Benchmark for C8H5NO6 (C2/c)

### Volume
| source | value | notes |
|---|---|---|
| r2SCAN+rVV10 | 10.36 Å³/atom | calculated |
| measured | 10.83 Å³/atom | 150 K, diffraction |